Calculated properties

| Crystal | Symmetry | System | Theory | Remark | Result | measured |
|---|---|---|---|---|---|---|
| MgGa2Se4 (magnesium gallium selenide) | I-4, tetragonal | - | HSE06 with spin-orbit coupling | - | HSE06 band-gap energy (SOC included) 2.83 eV; valence-band-edge spin splitting calculated with HSE06 27 meV; linear spin-splitting coefficient at the valence band maximum (HSE06) 0.25 eV Å; relative weight of the Rashba component in the HSE06 valence-band-edge spin texture 0.00 %; fraction of the valence-band-edge spin texture along a single axis (HSE06) 51 %; overall single-axis fraction of the VBM spin texture (HSE06) 51 % | band gap = 2.96 eV (defect chalcopyrite-like, tetragonal, powder, 300 K, UV-Vis-NIR diffuse reflectance) |
| HoY3Fe4Ge8O28 | P1 | - | r²SCAN+U | - | crystallographic density D_x 5.14 g/cc; ΔE vs. competing phases 25 meV per atom | - |
| spinel MnCr2S4(111) surface | Fd-3m, cubic | - | DFT-r2SCAN | on (111), O next to Cr, H to S | dissociative chemisorption energy of H2O with fragments on neighbouring sites at the r²SCAN level -0.97 eV | - |
| Sr2PdZn | Amm2 | - | DFT-r2SCAN | - | crystallographic density D_x 4.90 g/cc; ΔE vs. competing phases 17 meV per atom; cohesive energy (E_coh) 2.75 eV/atom; D(E_F) 0.53 per eV per atom | - |
| CdIn4Sb4S | Cm | - | r²SCAN+rVV10 | - | G 21 GPa; E 54 GPa | - |
| Mg3Si2Se6 | P-31c | - | r²SCAN+rVV10 | - | bulk modulus K 47 GPa | - |
| Tl2Re3Se6 (thallium rhenium selenide) | C2/c, monoclinic | - | r²SCAN+rVV10 | - | crystallographic density D_x 9.10 g/cc; ΔE vs. competing phases -65 meV per atom; cohesive energy (E_coh) 4.58 eV/atom | - |
| Ag2HgGeTe4 | I-42m, tetragonal | neutral tellurium vacancy (V(Te)) | r²SCAN+rVV10 | - | total magnetic moment difference (cell with one vacancy minus perfect cell) 0.00 μB | - |